First-principles data

crystal & symmetry & expt. & theory & remark & compression modulus [GPa] \\
\hline
Cd3ZnTe2Se2 & Amm2 & - & PET-OMAD-S+D3(BJ) (machine-learned potential) & - & 52 \\
Y2STe2 & Amm2 & - & LDA & - & 55 \\
PtNiAl2 & I4/mmm & - & PBEsol & - & 178 \\
SnSi2 & Cm & - & PET-OMAD-S (machine-learned potential) & - & 66 \\
HfGeSi2O8 & P2_1 & - & MACE-MPA-0 (machine-learned potential) & - & 24 \\
GaAlNAs & Pmc21 & - & SevenNet-l3i5 (machine-learned potential) & doubtful: it relaxed to a cell whose proportions differ from the given one's by over 8% & 85 \\
fcc platinum & - & bulk modulus 273 GPa (300 K, isothermal, Vinet equation-of-state fit to shock and static data) & PW91 & - & 249 \\
cadmoselite (cadmium selenide) & - & bulk modulus 53 GPa (wurtzite) & Stillinger-Weber (force field) & - & 54 \\
chalcopyrite magnesium silicon arsenide & I-42d & - & SevenNet-0 (machine-learned potential) & - & 58 \\
GaAl4As3Sb2 & R3m & - & PBEsol & - & 62 \\
Al4CoRu3 & Im-3m & - & r²SCAN & - & 214 \\
In5P2AsSb2 & Cm & - & PET-OMat-S (machine-learned potential) & - & 46 \\
GaFe3O6 & R3 & - & PET-OMat-S (machine-learned potential) & - & 188 \\
InGa3As2Sb2 & Fmm2 & - & PET-MAD-S 1.6 (machine-learned potential) & - & 53 \\
Sb5As3 & R3m & - & PBE & - & 36 \\
YIn3Ga3AlN8 & Pm & - & PET-MAD-S 1.6+D3(BJ) (machine-learned potential) & - & 158 \\
NbVN2 & P-6 & - & PET-MAD-S 1.6 (machine-learned potential) & - & 293 \\
WHf2TiO8 & C222 & - & MACE-MPA-0 (machine-learned potential) & - & 155 \\
Fe2CoNi & Imm2 & - & MEAM (force field) & - & 201 \\
Al6SbAs4P & Cm & - & GFN1-xTB (tight binding) & - & 69 \\
B2 FeCo & - & bulk modulus 188 GPa (300 K) & PBE & - & 190 \\
GaB3Sb4 & P-43m & - & WC & - & 87 \\
Al3InGa2Sb6 & P1 & - & PET-OMAD-S (machine-learned potential) & - & 49 \\
GaAl2AsP2 & Imm2 & - & MACE-MPA-0+D3(BJ) (machine-learned potential) & - & 93 \\